RS-DDH run on MgTa2O6 (space group P42/mnm) finished: calculated largest spacing between adjacent energy levels near the Fermi level = 4.637 eV, calculated gap between the highest occupied and lowest unoccupied levels = 4.637 eV; vs experiment: band gap = 4.28 eV (absorption edge in optical transmission)